{"formula": "InPO4(110) surface", "sg": "I4_1/amd", "xc": "r²SCAN", "surface energy [J/m2]": 0.89}
{"formula": "LiSbP2O8", "sg": "C2/m", "xc": "r²SCAN", "volume [Å³/atom]": 12.6}
{"formula": "Cu6GaGe", "sg": "R-3m", "xc": "r²SCAN", "formation energy [eV/atom]": -0.01}
{"formula": "RhBi4", "sg": "Ia-3d", "case": "(211) surface", "xc": "r2SCAN+rVV10", "surface energy [J/m2]": 0.62}
{"formula": "Hf2TaW3", "sg": "P63/mmc", "case": "(10-12) surface", "xc": "r²SCAN", "surface energy [J/m2]": 3.03}
{"formula": "CdTi8B14Sb", "sg": "P3m1", "xc": "r²SCAN", "formation energy [eV/atom]": -0.98}
{"formula": "AlOCl", "sg": "Pmmn", "observed": "formation enthalpy -794.8 kJ/mol (powder, 298 K, solution calorimetry)", "xc": "r2SCAN+rVV10", "formation energy [eV/atom]": -2.69}
{"formula": "palladium vanadium oxide PdV2O6", "sg": "C2/c", "case": "(11-1) surface", "xc": "r2SCAN+U+rVV10", "remark": "perhaps lowered by a distortion", "surface energy [J/m2]": 0.67}
{"formula": "tin sulfide SnS2", "sg": "Fd-3m", "case": "(111) surface", "xc": "r2SCAN+rVV10", "surface energy [J/m2]": 0.52}
{"formula": "copper beryllium aluminum oxide CuBe3AlO5", "sg": "R3m", "case": "(01-12) surface", "xc": "r²SCAN", "remark": "may be polar", "surface energy [J/m2]": 1.63}
{"formula": "monoclinic Cu2SiS3(010) surface", "case": "against: water", "xc": "HSE06, as a correction to r2SCAN+rVV10", "ionisation energy by HSE06 [eV]": 5.98, "electron affinity by HSE06 [eV]": 3.47}
{"formula": "GeTa4Te4", "sg": "Ibam", "case": "(310) surface", "xc": "r2SCAN+rVV10", "surface energy [J/m2]": 0.17}
{"formula": "Ta2BiLi4SbO12", "sg": "Pc", "xc": "HSE06", "calculated band gap with spin-orbit coupling [eV]": 2.71}
{"formula": "BiSb2Te3", "sg": "P-3m1", "xc": "r2SCAN+rVV10", "density [g/cm³]": 6.95, "energy above competing phases [meV/atom]": 7, "cohesive energy [eV/atom]": 2.77, "states at Fermi level [per eV per atom]": 0.01}
{"formula": "MgAlO(BO3)", "sg": "Pnma", "xc": "r²SCAN", "shear modulus [GPa]": 92, "Young's modulus [GPa]": 235}
{"formula": "SnCdCu2Te2S2", "sg": "Fmm2", "xc": "r2SCAN+rVV10", "formation energy [eV/atom]": -0.34}
{"formula": "Cr2B9P13", "sg": "P3m1", "xc": "r²SCAN", "formation energy [eV/atom]": -0.43}
{"formula": "potassium copper hafnium telluride K2Cu2HfTe4", "sg": "C2/m", "xc": "r²SCAN", "volume [Å³/atom]": 28.4}
{"formula": "intermetallic PtTlPb(310) surface", "sg": "P4/mbm", "xc": "r2SCAN+rVV10", "work function [eV]": 4.00}
{"formula": "ZnGa4As4Te", "sg": "I-4", "xc": "DD-r2SCANH with spin-orbit coupling", "calculated band gap [eV]": 1.26}
{"formula": "indium aluminum antimonide InAl4Sb5", "sg": "Imm2", "case": "(152) surface", "xc": "r2SCAN+rVV10", "surface energy [J/m2]": 0.71}
{"formula": "SnCdAg2Se2S2", "sg": "Pc", "xc": "r2SCAN+rVV10", "calculated band gap [eV]": 0.69}
{"formula": "potassium scandium sulfide KSc3S5", "sg": "Pnma", "xc": "r2SCAN+rVV10", "bulk modulus [GPa]": 41}
{"formula": "Co10Te3", "sg": "P63/mmc", "xc": "a learned potential, on slabs that it relaxed and DFT didn't", "mean surface energy of the equilibrium shape, from slabs that a learned potential relaxed and DFT didn't [J/m²]": 0.95, "share of the equilibrium shape on its main form of face, from slabs that a learned potential relaxed and DFT didn't [%]": 62, "flatness of the equilibrium shape, from slabs that a learned potential relaxed and DFT didn't": 1, "elongation of the equilibrium shape, from slabs that a learned potential relaxed and DFT didn't": 1.74, "sphericity of the equilibrium shape, from slabs that a learned potential relaxed and DFT didn't": 0.89}
{"formula": "LiNaSiB3", "sg": "P-3m1", "xc": "HSE06", "calculated band gap [eV]": 2.01}
{"formula": "titanium oxide Ti6O7", "sg": "P4_32_12", "xc": "r²SCAN", "formation energy [eV/atom]": -2.81}
{"formula": "Ti2NaO2N", "sg": "P-3m1", "xc": "r²SCAN", "mean surface energy of the equilibrium shape [J/m²]": 1.08, "share of the equilibrium shape on its main form of face [%]": 86, "flatness of the equilibrium shape": 1.2, "elongation of the equilibrium shape": 1, "sphericity of the equilibrium shape": 0.84, "formation energy of a 5 nm particle [eV per atom]": -2.397}
{"formula": "magnesium zirconium nitride Mg3Zr4N7", "sg": "C2/m", "xc": "r²SCAN", "bulk modulus [GPa]": 211}
{"formula": "tungsten oxide WO3", "sg": "P2_1/c", "observed": "WO3 (monoclinic, P21/c): formation enthalpy -842.7 kJ/mol (298 K)", "xc": "r2SCAN+U", "formation energy [eV/atom]": -2.16}
{"formula": "scandium niobium fluoride Sc4Nb4F27", "sg": "P-1", "case": "(010) surface", "xc": "r²SCAN", "surface energy [J/m2]": 0.58}
{"formula": "WBSe3", "sg": "P-3m1", "xc": "HSE06", "calculated band gap [eV]": 1.84}
{"formula": "intermetallic CsY18Au38", "sg": "P4/mmm", "xc": "r²SCAN", "density [g/cm³]": 12.39, "energy above competing phases [meV/atom]": 31, "cohesive energy [eV/atom]": 4.45, "states at Fermi level [per eV per atom]": 0.40}